[PET-OMat-S (machine-learned potential)] CuInSnTeSe3 in P1, -1.2% strain applied along the [010] axis: atomic volume = 29.0 Å³/atom
[EAM (force field)] Ti2W5 in Fmmm: softest optical mode frequency at q = 0 (negative if unstable) = 36.66 1/cm
[BLYP] AuIn2SnBi in P3m1, (0001) biaxial strain, ε = -1.5%: atomic volume = 31.9 Å³/atom
[PET-OMat-S (machine-learned potential)] RuRhPtAl in F-43m (remark: without LO-TO splitting): highest Γ-point phonon frequency = 249 1/cm
[DFT-LDA] Ga2TeSe in P63mc, (0001) biaxial strain, ε = +1.6%: atomic volume = 26.7 Å³/atom
[r2SCAN meta-GGA] Zr2Si in Pnma: atomic volume = 19.8 Å³/atom [experimental value: Zr2Si (I4/mcm): volume = 19.29 Å³/atom (diffraction)]
[LAK] LaRuC2 in Cmcm, +4.5% [001]/[100] shear strain: calculated bandgap energy = 0.00 eV
[MACE-MPA-0 (machine-learned potential)] Pd8AuGe2 in C2/m, (001) biaxial strain, ε = +3%: atomic volume = 16.2 Å³/atom
[HSE06+D3(BJ)] ZrTeSe4 in C2/m: atomic volume = 24.8 Å³/atom
[r2SCAN meta-GGA] Al7P4As3 in R3m: ΔE_f = -0.69 eV/atom
[EV93] CdH2F4 in Fddd: average high-frequency dielectric constant = 2.190, isotropically averaged refractive index n(λ → ∞) = 1.480
[optB88-vdW] MgIn2ZnSn2 in Ibam: calculated bandgap energy = 0.00 eV